DFT results

* orthorhombic perovskite GaLaO3: r2SCAN+D3 formation energy per atom -3.02 eV atom⁻¹
* GaN: HSE06 calculated lowest direct bandgap 3.17 eV [measured: band gap = 3.4 eV (wurtzite, at Γ)]
* CaCu5-type LaNi5 (P6/mmm, No. 191): r²SCAN atomic volume 14.0 Å³/atom [measured: volume = 14.42 Å³/atom (diffraction)]
* rhombohedral GeNa2S4Sr (R3c, No. 161): r2SCANh cell length a 23.652 Å, cell parameter along the c axis 6.938 Å [measured: a = 23.543, c = 6.946 Å (296 K, diffraction)]
* orthorhombic GeS (Pnma), on the r2SCAN+rVV10 structure: r2SCAN+rVV10 with independent particles and r2SCAN+rVV10's gap (remark: at long wavelengths) index of refraction 3.36, refractive index anisotropy (Δn) 0.0738 [measured: refractive index = 3.267 (at 589 nm)]
* monoclinic BaO11Ti5 (P21/c, No. 14): r²SCAN (remark: of the electrons alone, at long wavelengths) index of refraction 2.33, refractive index anisotropy (Δn) 0.0707
* cubic CeRh3 (Pm-3m, No. 221): AM05 atomic volume 15.9 Å³/atom [measured: volume = 16.28 Å³/atom (diffraction)]
* cubic Cr (Im-3m, No. 229): LDA C33 571 GPa, C44 105 GPa, C66 105 GPa [measured: C44 = 100 GPa (bcc, single crystal, 300 K, adiabatic)]
* LuMnO3 (P63cm): AM05 isotropic shear modulus 76.1 GPa, polycrystalline Young's modulus E 198 GPa, isotropic Poisson's ratio 0.303, C11 228 GPa, C12 115 GPa, C13 128 GPa
* orthorhombic GdPt (Pnma, No. 62): LDA (remark: in its own antiferromagnetic order) total magnetic moment per atom 0.00 Bohr magnetons per atom [measured: saturation moment per atom = 3.35 μB (polycrystal, 4.2 K, spontaneous magnetization)]
* orthorhombic BaO5Y2Zn (Pnma, No. 62): HSEsol clamped-ion dielectric permittivity ε(∞) 4.02
* cubic spinel Ga2O4Zn: r2SCAN+D4 (remark: the highest polar mode's) TO phonon wavenumber at the Brillouin zone centre 566 cm^-1
* orthorhombic CeSi (Pnma, No. 62): optB86b-vdW atomic volume 23.0 Å³/atom [measured: volume = 24.42 Å³/atom (diffraction)]
* cubic BiErPd (F-43m, No. 216): rVV10 B_0 80 GPa
* C15 TaV2 (Fd-3m): PBE C33 256 GPa, C44 29.3 GPa, C66 29.3 GPa
* MnSn2 (I4/mcm): PBE+D3 spin contribution to the Mn magnetic moment 2.36 Bohr magnetons [measured: ordered moment = 2.33 μB (for Mn, neutron diffraction)]
* zinc-blende CuCl (F-43m): HSEsol TO phonon wavenumber at the Brillouin zone centre 170 cm^-1 [measured: zone-centre TO phonon = 158 cm⁻¹ (zincblende, 40 K)]
* rock-salt RbBr (Fm-3m): vdW-DF-cx (remark: without LO-TO splitting) highest phonon wavenumber at q = 0 (without LO–TO splitting) 87 cm^-1 [measured: RbBr (Fm-3m): highest zone-centre phonon = 88 cm⁻¹ (film, far-infrared transmission)]
* columbite-type Nb2NiO6: PBE+D3 (remark: D3 may have made this false) spin contribution to the Ni magnetic moment 1.52 Bohr magnetons
* layered Cs3I9Sb2: SCAN cell length a 8.484 Å, cell parameter along the c axis 10.456 Å [measured: a = 8.407, c = 10.399 Å (layered polymorph, 300 K, powder XRD)]
* orthorhombic BaF4Mn (Cmc21, No. 36): PBE0 calculated bandgap 5.99 eV
* La2MgTiO6 (P21/c): revPBE atomic volume 12.8 Å³/atom [measured: volume = 12.10 Å³/atom (diffraction)]
* Cs2Hg3S4 (Ibam): PBE calculated lowest direct bandgap 1.78 eV [measured: band gap = 2.81 eV (direct)]
* InTe (Fm-3m): MS2 TO phonon wavenumber at the Brillouin zone centre 91.6 cm^-1